Task: estimate the TM result for Hf3VP4 in P3m1.
Answer: atomic volume 17 Å³/atom

Q: What does DFT-LDA give for zirconium titanium nickel silicide (ZrTiNi4Si4) in No. 65?
A: The atomic volume is 13 Å³/atom.

Q: What does r2SCAN+rVV10+SOC give for Pb5ZnS3Se3 in No. 146?
A: The atomic volume is 32 Å³/atom.

Q: What does MACE-MPA-0 (machine-learned potential) give for MgGeZn2SO3 in No. 25?
A: The atomic volume is 17 Å³/atom.

Task: estimate the AM05 result for CaY2AlO in P4/mmm.
Answer: atomic volume 21 Å³/atom

Q: What does PET-OMat-S (machine-learned potential) give for Nb2WCN2 in Amm2?
A: The atomic volume is 11 Å³/atom.

Task: estimate the GGA-PBEsol result for Cd3S2Se in Cmc21.
Answer: atomic volume 26 Å³/atom

Q: What does Stillinger-Weber (force field) give for Cd2ZnS2Te in No. 119?
A: The atomic volume is 26 Å³/atom.

Q: What does r²SCAN give for BaSrAsI in No. 160 (biaxial ε_∥ = +0.8%, (11-20) plane)?
A: The atomic volume is 40 Å³/atom.

Q: What does r²SCAN give for In2GaP3 in P3m1?
A: The atomic volume is 24 Å³/atom.

Task: estimate the GGA-PBEsol result for Mg5SSe4 in I4/mmm.
Answer: atomic volume 20 Å³/atom

Q: What does GGA-PBEsol give for strontium zirconium trioxide (SrZrO3) in No. 12?
A: The atomic volume is 15 Å³/atom.
When SrZrO3 (Pnma) is measured, the volume is 13.79 Å³/atom (diffraction).